At the PET-OMAD-S (machine-learned potential) level, PtCu (space group Cmmm, #65) (external pressure of 12 GPa) shows a mean atomic volume of 12.9 Å^3/atom.
According to optB88-vdW, Sn2NbSe3Te3 (space group P3m1, #156) has a mean atomic volume of 27.9 Å^3/atom.
At the DFT (PBE) level, K2Ge2Se5 (space group C2/c) (remark: doubtful: it includes the strain energy of another functional's geometry) shows an E_f of -0.63 eV/atom.
According to r2SCAN meta-GGA, SrCaRu2O6 (space group P4/mmm) (at 4 GPa) (remark: doubtful) has a net magnetization of 0.40 μB per atom.
At the r2SCAN meta-GGA level, WZrS3Se (space group P3m1, #156) shows a density of states N(E) averaged over approximately EF ± 0.2 eV of 0.267 states/eV per atom.
At the MACE-MPA-0 (machine-learned potential) level, Cd2InGaO5 (space group P63/mmc, #194) ((10-10)-plane biaxial strain: +1.6%, cell clamped out of plane) shows an E_strain of 6.133 meV per atom and a direction-averaged in-plane stress σip (positive for tension) of 4.190 GPa.
According to DFT (PBEsol), ScAlO3 (space group Cm) (-1.5% biaxial strain in the (100) plane) has a mean atomic volume of 11.0 Å^3/atom. Experiment gives unstrained ScAlO3 (Pnma) a volume of 9.30 Å³/atom (283 K, diffraction).
According to r2SCAN meta-GGA, La3AgGeS7 (space group P63) (+1% biaxial strain in the (0001) plane) has a hole eff. mass (directional harmonic avg.) of 1.125 mₑ, an E_strain of 1.365 meV per atom and a direction-averaged in-plane stress σip (positive for tension) of 1.010 GPa.
At the r2SCAN meta-GGA level, WMn2Sn (space group Fm-3m) (remark: doubtful) shows a density of states N(E) averaged over approximately EF ± 0.2 eV of 0.204 states/eV per atom.
At the SevenNet-0 (machine-learned potential) level, Fe4PtNi3 (space group C2/m) (+0.5% biaxial strain in the (001) plane) shows an E_strain of 0.323 meV per atom and a direction-averaged in-plane stress σip (positive for tension) of 0.869 GPa.
According to DFT (PBE), PbHg4S5 (space group Imm2, #44) (-1% equibiaxial strain in (100)) has a distance from sulfur to the furthest atom in its first coordination sphere of 2.876 Å and an ε⊥ (normal to the (100) plane) of 1.064 %.
At the HSE06@PBE level, sinoite (Si2N2O) (uniaxial ε_[100] = +2%, ε⊥ = 0) shows a computed E_gap of 6.16 eV.
According to DFT-LDA, a two-dimensional crystal of PtSSe has an in-plane ⟨Y2D⟩ of 74.02 N/m.
According to DFT-LDA, a two-dimensional crystal of Hf2V2S3Se5 (remark: doubtful: it includes the strain energy of another functional's geometry) has an E_f of -1.10 eV/atom.
According to DFT-LDA, TaNbO5 (space group C2/m) (C2/m order with 100% unlike pairs) has a computed E_gap of 2.33 eV.
According to Stillinger-Weber (force field), Hg6ZnSeTe6 (space group R3m, #160) (under uniaxial strain of +1% in the [0001] direction) has a mean atomic volume of 32.0 Å^3/atom.